DFT results

Crystal  Space group  Theory  Result  experiment
Li₃CoMnO₅  C2/m, #12  HSE06  max. abs. magnetic moment per Mn atom (within atomic spheres) 2.62 μB  -
alluaudite-like AgNi₃(HPO₄)₂(PO₄)  -  HSE06  max. abs. magnetic moment per Ni atom (within atomic spheres) 1.76 μB  -
CuCN₂  Cmcm, #63  HSE06  max. abs. magnetic moment per Cu atom (within atomic spheres) 0.64 μB  -
CaCrO₃  P1̄, #2  HSE06  max. abs. magnetic moment per Cr atom (within atomic spheres) 1.71 μB  CaCrO3 (orthorhombic GdFeO3-type perovskite, Pnma): ordered moment 1.38 μB (powder, for Cr, 1.8 K, zero-field muon spin rotation)
CeMnPuO6  P42nm  HSE06  max. abs. magnetic moment per Mn atom (within atomic spheres) 3.38 μB; max. abs. magnetic moment per Pu atom (within atomic spheres) 2.88 μB; max. abs. magnetic moment per O atom (within atomic spheres) 0.12 μB  -
LaRhPtAs₂  P4/nmm, #129  HSE06  max. abs. magnetic moment per Rh atom (within atomic spheres) 0.49 μB  -
Au(AsF₆)F  P2₁/c, #14  HSE06  max. abs. magnetic moment per Au atom (within atomic spheres) 0.57 μB  -
FeAmI₆  C2/m, #12  HSE06  max. abs. magnetic moment per Am atom (within atomic spheres) 5.90 μB; max. abs. magnetic moment per Fe atom (within atomic spheres) 3.97 μB; max. abs. magnetic moment per I atom (within atomic spheres) 0.14 μB  -
Ag₄Zn₂F₉  C2/c, #15  HSE06  max. abs. magnetic moment per Ag atom (within atomic spheres) 0.18 μB  -
Pb₂CoPuO₆  C2/m, #12  HSE06  max. abs. magnetic moment per Co atom (within atomic spheres) 2.58 μB; max. abs. magnetic moment per Pu atom (within atomic spheres) 2.16 μB; max. abs. magnetic moment per O atom (within atomic spheres) 0.14 μB  -
Mg₂NiBr₆  C2/m, #12  HSE06  max. abs. magnetic moment per Ni atom (within atomic spheres) 1.65 μB  -
C₁₆H₂₀MnN₂O₁₈  P1̄, #2  HSE06  max. abs. magnetic moment per Mn atom (within atomic spheres) 4.27 μB  -
BiNiPaO₆  P312, #149  HSE06  max. abs. magnetic moment per Ni atom (within atomic spheres) 1.72 μB  -
KCuCoBr5  C2/c  HSE06  max. abs. magnetic moment per Co atom (within atomic spheres) 2.60 μB; max. abs. magnetic moment per Cu atom (within atomic spheres) 0.55 μB  -
Ca₂NiNb₂O₈  C2/c, #15  HSE06  max. abs. magnetic moment per Ni atom (within atomic spheres) 1.74 μB  -
Mn2ScTaO6  P21/c  HSE06  max. abs. magnetic moment per Mn atom (within atomic spheres) 4.20 μB  -
Mg₂CoV₂O₈  Cmce, #64  HSE06  max. abs. magnetic moment per Co atom (within atomic spheres) 2.60 μB  -
SrAuF₆  P1̄, #2  HSE06  max. abs. magnetic moment per Au atom (within atomic spheres) 0.41 μB; max. abs. magnetic moment per F atom (within atomic spheres) 0.21 μB  -
Ca₆Ga₂O  P2₁/c, #14  HSE06  max. abs. magnetic moment per Ga atom (within atomic spheres) 0.19 μB  -
Cs2Cu3ZrF12  R-3m  HSE06  max. abs. magnetic moment per Cu atom (within atomic spheres) 0.82 μB  -
Pd₂Br₅Cl  Amm2, #38  HSE06  max. abs. magnetic moment per Pd atom (within atomic spheres) 0.57 μB; max. abs. magnetic moment per Br atom (within atomic spheres) 0.12 μB; max. abs. magnetic moment per Cl atom (within atomic spheres) 0.12 μB  -
KCr(CO₃)₂  R3̄, #148  HSE06  max. abs. magnetic moment per Cr atom (within atomic spheres) 2.48 μB  -
Cu4VCl6F  Cm  HSE06  max. abs. magnetic moment per V atom (within atomic spheres) 1.85 μB  -
Ta₃Se₄  C2/m, #12  HSE06  max. abs. magnetic moment per Ta atom (within atomic spheres) 0.74 μB  -
CrGeVO₆  P4₂nm, #102  HSE06  max. abs. magnetic moment per Cr atom (within atomic spheres) 2.38 μB  -
Zn2FeV3O8  R-3m  HSE06  max. abs. magnetic moment per Fe atom (within atomic spheres) 4.03 μB; max. abs. magnetic moment per V atom (within atomic spheres) 1.54 μB  -
SrLaNiO₄  I4mm, #107  HSE06  max. abs. magnetic moment per Ni atom (within atomic spheres) 1.18 μB  -
Cs₂SrCoF₆  Fm3̄m, #225  HSE06  max. abs. magnetic moment per Co atom (within atomic spheres) 2.68 μB  -
Cs2Ni3F8  C2/m  HSE06  max. abs. magnetic moment per Ni atom (within atomic spheres) 1.76 μB  -
SrNiCoF₆  P3̄1c, #163  HSE06  max. abs. magnetic moment per Co atom (within atomic spheres) 2.66 μB; max. abs. magnetic moment per Ni atom (within atomic spheres) 1.76 μB  -
Sc₅CSe₄  I4/m, #87  HSE06  max. abs. magnetic moment per Sc atom (within atomic spheres) 0.11 μB  -
SrYNiO₄  I4mm, #107  HSE06  max. abs. magnetic moment per Ni atom (within atomic spheres) 1.13 μB  -